DFT results

- L12 Au3Pd (Pm-3m): DFT-r2SCAN a 4.069 Å
- Cr2CoO4 spinel: DFT-PBE Co spin moment 2.24 Bohr magnetons, Cr spin moment 2.32 Bohr magnetons
- Sn3Ce (Pm-3m): PBE+D3 bulk modulus B_0 67 GPa; vs measured: bulk modulus = 54 GPa
- Bi2O2Se (I4/mmm): HSE06+D3 calculated lowest direct bandgap 2.33 eV
- half-Heusler CoHfSb: PBE0 a 6.007 Å; vs measured: a = 6.038 Å
- PbCrO4 (P21/c): PBE0 effective isotropic shear modulus μ 16.5 GPa, E_iso 42.3 GPa, orientation-averaged Poisson's ratio 0.283, elastic stiffness c11 83.3 GPa, elastic stiffness c12 10.3 GPa, elastic stiffness c13 21.3 GPa
- cubic SrF2: revPBE V/N 17.4 Å3/atom; vs measured: volume = 15.54 Å³/atom (diffraction)
- cryolite-type YK3F6 (P2_1/c): DFT-HSE06 enthalpy of formation -3.46 eV/atom
- monoclinic double perovskite NbInSr2O6: DFT-PBE a 5.772 Å, b-axis lattice constant 5.830 Å, c-axis length 10.023 Å, angle β between lattice vectors a and c 125.26 deg; vs measured: a = 5.733, b = 5.748 Å (X-ray powder diffraction, on the paper's own axes)
- L21 GaMnRu2: BEEF-vdW V/N 13.6 Å3/atom
- α-CsCl (Pm-3m): MS2 effective isotropic shear modulus μ 10.1 GPa, E_iso 25.3 GPa, orientation-averaged Poisson's ratio 0.257, elastic stiffness c11 36.1 GPa, elastic stiffness c12 7.9 GPa, elastic stiffness c13 7.9 GPa; vs measured: shear modulus = 10 GPa (cubic, 293 K, polycrystal average from single-crystal data), Young's modulus = 25 GPa (cubic, polycrystal, 293 K), Poisson's ratio = 0.27 (cubic, 293 K, polycrystal average from single-crystal data), C11 = 36.44 GPa (single crystal, 298 K), C12 = 8.848 GPa (300 K)
- NbBr5 (P-1), cell and ions relaxed in r2SCAN+rVV10: evGW0 calculated energy gap 3.29 eV; vs measured: NbBr5 (phase not stated): band gap = 2.0 eV